Simulation summary

HSE06 predicts that Y$_{8}$RuCu$_{2}$ (C2/m, No. 12) (remark: doubtful: it includes the strain energy of another functional's geometry) has an E$_{form}$ of -0.22 eV/atom. r2SCAN+D3(BJ)+SOC predicts that HgB$_{2}$C$_{8}$N$_{8}$ (P-3m1, No. 164) has an E$_{form}$ of 0.33 eV/atom. PET-MAD-S 1.6+D3(BJ) (machine-learned potential) gives a sheet of BaV2F12 (P1) (1 layer) an E$_{form}$ of -3.25 eV/atom. HSE06 gives the (10-10) surface plane of Ta$_{4}$Nb$_{5}$ (P-3m1, No. 164) (t$_{film}$ = 16.1 Å) a theoretical electronic band gap of 0.00 eV. Experiment gives GaN (P63mc) a band gap of 3.5 eV (wurtzite). LDA gives wurtzite GaN (P6$_{3}$mc, No. 186) a theoretical electronic band gap of 2.01 eV. HSE06 predicts that nickel incorporated on the ruthenium sublattice (NiRu) in WMoRu$_{3}$Co$_{3}$ (P-6m2, No. 187) (1 out of 9) has a substitution energy of 0.11 eV. GGA-PBEsol predicts that the (11-20) surface of YH2Cl (P6/mmm) (7.6 Å film) has an ionization potential (IP) of 5.11 eV. r2SCAN+D3(BJ)-ATM predicts that the (11-20) surface plane of KLuO$_{2}$ (R-3m, No. 166) (t$_{film}$ = 8.4 Å) has a surface formation energy of 1.47 J/m2. HISS gives Sr2LaRh4Sb3 (C222) a density of states within about 0.4 eV of the Fermi energy of 0.442 states/eV per atom. PET-MAD-S 1.6 (machine-learned potential) gives Hf6TiN7 (R-3m) a Voigt–Reuss–Hill shear modulus of 133.8 GPa, a Young's modulus (Voigt–Reuss–Hill average) of 336.2 GPa, an elastic tensor component C$_{11}$ of 396.5 GPa, an elastic tensor component C$_{12}$ of 122.2 GPa, an elastic tensor component C$_{13}$ of 169.6 GPa and an elastic tensor component C$_{33}$ of 359.4 GPa. GGA-PBEsol predicts that a (110) film of Sc2ZrZn (about 9 Å thick (on the ordered crystal's own axes)) has a density of states within about 0.2 eV of the Fermi energy of 1.020 states/eV per atom. rev-vdW-DF2 predicts that Br substituting for Se in Zr3S4Se2 (P-3m1) (1 in 14) (remark: doubtful: it includes the strain energy of another functional's geometry) has a substitution energy of -0.57 eV. GGA-PBEsol predicts that the (1 0 0) surface plane of ordered Hg$_{0.4}$Zn$_{0.6}$Se (Imm2, No. 44) (t$_{film}$ = 8.2 Å) has a surface formation energy of 0.30 J/m2. HISS+SOC gives the (1 0 0) surface plane of TaRh$_{2}$Zn (I4/mmm, No. 139) (t$_{film}$ = 10.2 Å) (remark: doubtful: it includes the strain energy of another functional's geometry) a surface formation energy of 2.72 J/m2. GGA-PBEsol predicts that Ti substituting for Zr in ZrRuRhGa (F-43m) (1 in 8) has a substitution energy of -0.12 eV. TM gives a neutral hafnium antisite on the gallium site (HfGa) in Hf$_{3}$Ti$_{7}$Ga$_{3}$Sb$_{3}$ (P-62m, No. 189) (32 atoms per supercell, pure elements as reference) (remark: doubtful: it includes the strain energy of another functional's geometry) a defect formation enthalpy ΔH$_{f}$ of 2.57 eV. r²SCAN gives TlCu$_{3}$Se$_{2}$ (C2/m, No. 12) an average volume per atom of 19.7 Å^3/atom. PET-OMat-S (machine-learned potential) predicts that Co2Ni (I41/amd) has an E$_{form}$ of 0.00 eV/atom. AM05 gives Co$_{8}$Si (I4/mmm, No. 139) (remark: doubtful: it includes the strain energy of another functional's geometry) an E$_{form}$ of -0.13 eV/atom. HSE06 gives the (010) surface of In2Al2PSb3 (Cm) (4.4 Å film) an average nearest-neighbor distance of 2.520 Å, a film thickness t from the outermost nuclear positions of 3.160 Å and a shortest interatomic distance of 2.323 Å. SG4 gives a neutral gold vacancy defect (VAu) (site 3 of 4) in Au$_{9}$AgIn$_{2}$ (P4/mmm, No. 123) (24 atoms per supercell, pure elements as reference) (remark: doubtful: it includes the strain energy of another functional's geometry) a defect formation enthalpy ΔH$_{f}$ of 0.69 eV. r2SCAN+D3(BJ) predicts that the (1 1 0) surface plane of Mg$_{4}$NbRh$_{5}$ (P4/mmm, No. 123) (t$_{film}$ = 8.8 Å) has a surface formation energy of 2.14 J/m2. LDA predicts that Ir$_{4}$SbAs$_{3}$S$_{4}$ (R3, No. 146) (remark: doubtful: it includes the strain energy of another functional's geometry) has an E$_{form}$ of -0.67 eV/atom. r2SCAN+D3(BJ) predicts that HfTe$_{2}$Se (Pm, No. 6) has an average volume per atom of 27.5 Å^3/atom. GGA-PBEsol predicts that YAgSSe (R-3m, No. 166) has a CBM effective mass of 0.30 m_e. LDA gives rhenium incorporated on the silicon sublattice (ReSi) in SiC$_{2}$N$_{4}$ (Pn-3m, No. 224) (1 out of 8) a total spin moment m$_{s}$ of the cell of 0.999 μ_B and a highest spin magnetic moment among all atomic sites of 0.504 μ_B. HSE06 gives the (10-10) surface plane of Mg$_{3}$Y$_{3}$Zn$_{2}$Al (P-62m, No. 189) (t$_{film}$ = 6.6 Å) (remark: doubtful: it includes the strain energy of another functional's geometry) a surface formation energy of 1.29 J/m2. GGA-PBEsol gives YSc2ZrSb2 (I4mm) an E$_{form}$ of -0.80 eV/atom. HSEsol predicts that Zn$_{2}$GaPN$_{4}$ (I-4, No. 82) has a theoretical electronic band gap of 3.88 eV. N12 predicts that a neutral native iridium interstitial (Ir$_{i}$) in BaPtIrGe$_{2}$ (I-4m2, No. 119) (25-atom simulation cell) has a density of states within about 0.4 eV of the Fermi energy of 0.398 states/eV per atom. SevenNet-l3i5+D3(BJ) (machine-learned potential) predicts that a sheet of CdCl$_{2}$ (R-3m, No. 166) (number of layers: 1) has a cleaving energy of 0.20 J/m2. GGA-PBEsol predicts that a (110) film of LaScAgGa (about 13 Å thick, with In for the outermost Ga) has a work function of 3.28 eV.